1. ScPt3Al2 (P63/mmc), (10-10) surface, film thickness 3.7 Å: HSE12s calculated bandgap 0.00 eV
2. LaRuCo2 (R3m), (11-20) surface, film thickness 8.3 Å: DFT-HSE06 density of states within about 0.2 eV of the Fermi energy 0.349 states/eV per atom, degree of spin polarisation around EF -4.85 %, maximum site-projected spin moment 2.169 μB
3. Cu3NbSe3Te (R3m), point defect S_Te, 1 out of 4: rVV10 (remark: doubtful: it includes the strain energy of another functional's geometry) energy of substitution -0.90 eV
4. Zr5Ge3 (P63/mcm), point defect Hf_Zr (15-fold site), 1 out of 20: r²SCAN+D3(BJ)-ATM+SOC density of states within about 0.4 eV of the Fermi energy 0.495 states/eV per atom
5. Ti2ZnN MAX phase, point defect Pb_Ti, 1 out of 16: PET-OMAD-S (machine-learned potential) energy of substitution 3.52 eV
6. Ba2LaRuO6 (R-3): HISS (remark: not the ground state) calculated widest band gap in the vicinity of the Fermi level 3.271 eV, calculated energy gap between occupied and unoccupied states 3.271 eV, maximum site-projected spin moment 2.017 μB [experiment: Ba2LaRuO6 (P-1): ordered moment 1.96 μB (powder, for Ru, neutron diffraction)]
7. VPd (P4/nmm), (001) surface, 11.9 Å film: DFT (LDA) (remark: doubtful: it includes the strain energy of another functional's geometry) surface formation energy 2.20 J/m²
8. PuRu2Si2 (I4/mmm): OFR2 density of states within about 0.4 eV of the Fermi energy 1.417 states/eV per atom, degree of spin polarisation around EF 61.19 %, maximum site-projected spin moment 4.950 μB
9. BaCaZnSb2 (Cmc21): DFT-HSE06 calculated widest band gap in the vicinity of the Fermi level 0.560 eV, calculated energy gap between occupied and unoccupied states 0.560 eV
10. TiPd2Zn (I4/mmm), Nb substituting for Ti, 1 in 8: DFT-HSE06 (remark: doubtful: it includes the strain energy of another functional's geometry) energy of substitution 1.41 eV
11. Ti6Pt7Al16 (Fm-3m), point defect Ni_Pt (site 1 of 2), 1 out of 7: optB86b-vdW density of states within about 0.4 eV of the Fermi energy 0.367 states/eV per atom
12. InAl3N3As (Pm), Se substituting for As, 1 in 4: DFT-r2SCAN lattice constant a 5.412 Å, cell parameter along the b axis 3.380 Å, cell parameter along the c axis 6.200 Å, doped-site bond distance d_avg, averaged over the 4 nearest neighbours 2.462 Å, change in average atomic volume 0.798 %
13. MgAuAg3 (C2/c), point defect Li_Mg, 1 out of 6: DFT-HSE06 (remark: doubtful: it includes the strain energy of another functional's geometry) energy of substitution 0.18 eV
14. HfPd2Si2 (I4/mmm), (100) surface, film thickness 5.8 Å: DFT-HSE06 calculated bandgap 0.00 eV
15. Sn4S3Se5 (P3m1), point defect I_Se (site 2 of 5), 1 out of 15: rev-vdW-DF2 (remark: doubtful) energy of substitution -0.13 eV
16. β-magnesium molybdate, point defect Zn_Mg (site 2 of 2), 1 out of 4: DFT-r2SCAN lattice constant a 10.29 Å, cell parameter along the b axis 9.253 Å, cell parameter along the c axis 7.050 Å, doped-site bond distance d_avg, averaged over the 6 nearest neighbours 2.091 Å, change in average atomic volume 0.191 %